Calculated properties

formula & symmetry & system & measured & functional & remark & mean atomic volume [Å³/atom] \\
\hline
InTaTe$_{4}$ & P2/c & - & - & DFT-HSE06 & - & 31.4 \\
FeCo$_{4}$Ge$_{3}$ & P4/mmm & - & - & HSE12s & doubtful & 14.4 \\
SrMgS$_{2}$O$_{8}$ & R-3 & - & - & DFT-PBEsol & - & 11.7 \\
NbOsRh$_{2}$ & C2/m & - & - & PET-OMAD-S (machine-learned potential) & - & 14.3 \\
LaOF (lanthanum oxyfluoride) & P4/nmm & - & volume 16.32 Å³/atom (diffraction) & DFT-HSE06 & - & 14.2 \\
Nb$_{2}$Si & P6$_{3}$/mmc & - & - & PET-OMat-S (machine-learned potential) & - & 16.5 \\
Hf2TiC3 & I4/mmm & - & - & r2SCAN+SOC & - & 11.8 \\
Cd$_{2}$Sn$_{2}$AsBiSb$_{2}$ & C2 & - & - & HSE12s & - & 33.8 \\
NaRb$_{2}$TlF$_{6}$ & R-3 & -1.5% isotropic strain within the (0001) plane & - & DFT-PBEsol & - & 16.9 \\
V$_{6}$RhSi & Pm-3 & - & - & MS-B86bl & - & 13.1 \\
TiRu$_{3}$C$_{2}$N$_{2}$ & I4/mmm & - & - & DFT-PBEsol & - & 9.6 \\
InGaP$_{2}$ & P3m1 & -1.5% [1-100] uniaxial strain & - & DFT-PBEsol & - & 22.5 \\
Ti$_{6}$MoWGe$_{4}$ & C2/m & - & - & DFT-r2SCAN & - & 15.5 \\
LaLuCo$_{2}$Si$_{2}$ & Imma & -1.2% [100] uniaxial strain & - & PET-OMat-S (machine-learned potential) & doubtful: it relaxed to a cell whose proportions differ from the given one's by over 8% & 18.1 \\
Pt$_{3}$Se$_{8}$ & R-3 & - & - & DFT-PBEsol & - & 19.8 \\
Mg2CdZn3Te6 & P3m1 & +2.4% biaxial strain in the (0001) plane & - & DFT (LDA) & - & 31.2 \\
K2InScS4 & P-3m1 & - & - & DFT-PBEsol & - & 22.9 \\
SiGe & C2/c & - & - & DFT-PBEsol & - & 21.3 \\
Sc$_{2}$NiTl & P4/mmm & - & - & DFT-HSE06 & - & 19.4 \\
Pt$_{2}$Ga$_{2}$Al & P-3m1 & - & - & DFT (LDA) & - & 15.8 \\
Cu2HgCl3I & P1 & - & - & DFT-r2SCAN & - & 26.6 \\
YTaAl & P4/nmm & - & - & optB88-vdW & - & 22.4 \\
MgZn$_{2}$O$_{3}$ & P3m1 & +4.5% isotropic strain within the (0001) plane & - & PET-OMat-S+D3(BJ) (machine-learned potential) & - & 12.7 \\
MgTiO3 & R32 & - & MgTiO3 (R-3): volume 10.26 Å³/atom (diffraction) & DFT-r2SCAN & - & 10.7 \\
LaMg$_{2}$Si$_{2}$ & I4/mmm & - & - & DFT-r2SCAN & - & 21.6 \\
TiPd$_{7}$ & I4/mmm & +2.4% isotropic strain within the (100) plane & - & DFT-PBEsol & - & 14.7 \\
wurtzite BeS & P63mc & at 4 GPa & - & DFT-r2SCAN & - & 13.9 \\
TlOCl (thallium oxychloride) & Pmmn & - & - & rVV10 & - & 21.6 \\
KNaCu$_{2}$Se$_{2}$ & P-3m1 & - & - & DFT-PBEsol & - & 21.6 \\
AgGa$_{3}$As$_{2}$Se$_{2}$ & P-4m2 & - & - & MS0 & - & 23.9 \\
BaSr$_{2}$MgO & P4/mmm & - & - & DFT-r2SCAN & - & 31.6 \\
LiAgB2Se4 & I-4 & - & - & DFT-PBEsol & - & 18.0 \\